{"compound": "Cs4Ca4AsPSb2", "space_group": "Ama2", "method": "HSE06", "remark": "doubtful: it includes the strain energy of another functional's geometry", "energy difference ΔE with respect to the I4mm ordered configuration [meV/atom]": -7.079}
{"compound": "NbFe2Si", "space_group": "Fm-3m", "method": "SevenNet-0 (machine-learned potential)", "atomic volume [A^3/atom]": 12.3}
{"compound": "Mg3LaZr2", "space_group": "P4/mmm", "method": "revTPSS", "remark": "doubtful", "average DOS within approximately ±0.2 eV of the Fermi level [states/eV per atom]": 1.109}
{"compound": "Pd2AgCu2In", "space_group": "P-6m2", "method": "PBEsol+DMFT", "largest paramagnetic-state d-shell local moment at long times [μB]": 0.010, "largest instantaneous d-shell magnetic moment [μB]": 0.639, "quasiparticle mass enhancement factor m*/m_b": 1.010}
{"compound": "Si3Ge5", "space_group": "R3m", "system": "+3% biaxial strain in the (0001) plane, other dimensions held", "method": "HSE06", "calculated band gap [eV]": 0.69}
{"compound": "SrMgIn2Ga2", "space_group": "P-3m1", "method": "SCAN", "remark": "doubtful: it includes the strain energy of another functional's geometry", "E_f [eV/atom]": -0.38}
{"compound": "HfTiNbSn", "space_group": "P4mm", "system": "+1.6% biaxial strain in the (001) plane", "method": "r2SCAN+SOC", "atomic volume [A^3/atom]": 19.8}
{"compound": "RuAl2", "space_group": "I4/mmm", "system": "+2% uniaxial strain along [110], other dimensions held", "method": "PBEsol", "power reflection coefficient at 589 nm [%]": 45.19, "n at 589 nm": 4.923, "extinction coefficient at 589 nm": 0.919, "n at 193 nm": 2.061, "extinction coefficient at 193 nm": 2.984}
{"compound": "Ir5Pd", "space_group": "P4/mmm", "method": "PBEsol", "minimum optical phonon frequency ω_min at the Γ point (imaginary modes negative) [cm-1]": 74.22}
{"compound": "K2Ga3", "space_group": "I4/mmm", "expt.": "a = 6.138, c = 14.815 Å (X-ray diffraction)", "method": "r2SCAN", "density [g/cm3]": 3.493, "average nearest-neighbor distance [Å]": 2.881, "a-axis lattice constant [Å]": 6.100, "cell parameter along the c axis [Å]": 14.68, "avg. 1NN shell distance (Ga site) [Å]": 2.635}
{"compound": "NbRu5Ge4", "space_group": "P4/mmm", "method": "HSE06", "atomic volume [A^3/atom]": 13.8}
{"compound": "Ba4Zr3S10", "space_group": "I4/mmm", "system": "+1.5% uniaxial strain along [110]", "method": "r2SCAN+SOC", "total energy per atom referenced to zero strain [meV/atom]": 1.604, "stress along the uniaxial loading direction (positive for tension) [GPa]": 1.288}
{"compound": "In2CO", "space_group": "R-3m", "method": "MACE-MPA-0 (machine-learned potential)", "minimum optical phonon frequency ω_min at the Γ point (imaginary modes negative) [cm-1]": 36.33}
{"compound": "Mn2Zr2CSi2", "space_group": "I4/mmm", "method": "PBEsol", "elastic constant C44 [GPa]": 84.74, "Poisson's ratio ν_H in the Hill approximation": 0.244, "polycrystalline longitudinal sound velocity [km s⁻¹]": 7.469, "polycrystalline transverse sound velocity [km s⁻¹]": 4.348, "elastic Debye temperature θ_D [K]": 601.8}
{"compound": "platinum disulfide (PtS2)", "space_group": "R-3m", "system": "at 2 GPa", "expt.": "PtS2 (P-3m1) at ambient pressure: volume 18.26 Å³/atom (diffraction)", "method": "SevenNet-l3i5+D3(BJ) (machine-learned potential)", "atomic volume [A^3/atom]": 20.1}
{"compound": "SbInO3", "space_group": "Pnma", "system": "+1.2% shear strain between [010] and [001]", "method": "HSE06", "average nearest-neighbor distance [Å]": 2.053, "distance from antimony to the closest atom in its first coordination shell [Å]": 2.004, "longest Sb bond length in the first coordination shell [Å]": 2.046}